MACE-MPA-0 (machine-learned potential) gives ordered Sn₀.₅₆₂₅Si₀.₄₃₇₅ in P3m1 (external pressure of 2 GPa) a mean atomic volume of 27.5 Å3/atom.
PBEsol gives ZrRuCoAl in F-43m (at the lattice parameters of ZrRuCoGa) a single-crystal elastic constant C44 of 95.33 GPa, a maximum site-projected spin moment of 0.000 μB, a ν_H of 0.285, a polycrystalline longitudinal elastic wave velocity v_l of 6.377 km/s, a S-wave velocity of the polycrystalline material of 3.494 km/s and a θ_D from the mean sound velocity of 478.1 K.
optB88-vdW predicts that IrAlF₆ in R-3 (remark: doubtful: it includes the strain energy of another functional's geometry) has a heat of formation of -2.57 eV/atom.
PET-OMat-S (machine-learned potential) predicts that MgCd3Zn2Se6 in Cm has a lowest q = 0 optical phonon frequency ν_opt (minus sign if imaginary) of 37.35 cm⁻¹.
WC gives c-TiS₂ a mean atomic volume of 18.6 Å3/atom. Experiment gives TiS2 (C2/m) a volume of 39.12 Å³/atom (diffraction).
PBEsol gives AgSn2Se3 in C2/c a heat of formation of -0.33 eV/atom.
HSE06+D3(BJ) predicts that CuAl₂Se₄ in R-3m (remark: doubtful: it includes the strain energy of another functional's geometry) has a heat of formation of -0.65 eV/atom.
r2SCAN predicts that Sc2S2Te in Immm has a length of lattice vector a of 3.916 Å, a b of 5.100 Å, a unit cell dimension c of 12.64 Å, a ρ of 3.705 g/cm3 and a ⟨d_NN⟩ of 2.640 Å.
r2SCAN gives CsScTe₂ in P6₃/mmc (at the lattice parameters of RbScTe₂) a θ_D from the mean sound velocity of 205.0 K.
PBEsol gives Zn₅Ir₆Al in Immm (+1% axial strain in the [100] direction) a mean density of states in a window of roughly ±0.4 eV centred on E_F of 0.727 states/eV per atom, an elastic strain energy of 1.131 meV atom⁻¹ and a uniaxial stress (tension positive) of 2.718 GPa.
r2SCAN predicts that Ca2Ni3CuSnSi in P3m1 (on the lattice of Ca2Ni3CuSiGe) has a mean density of states in a window of roughly ±0.2 eV centred on E_F of 0.496 states/eV per atom, a G_Hill of 41.17 GPa, a Hill-averaged Young's modulus of 107.4 GPa, a single-crystal elastic constant C11 of 213.2 GPa, a single-crystal elastic constant C12 of 90.45 GPa and a single-crystal elastic constant C13 of 41.77 GPa.
TASK predicts that CoPtSi in P4/nmm (-2.25% uniaxial strain along [001]) has a mean density of states in a window of roughly ±0.2 eV centred on E_F of 0.624 states/eV per atom.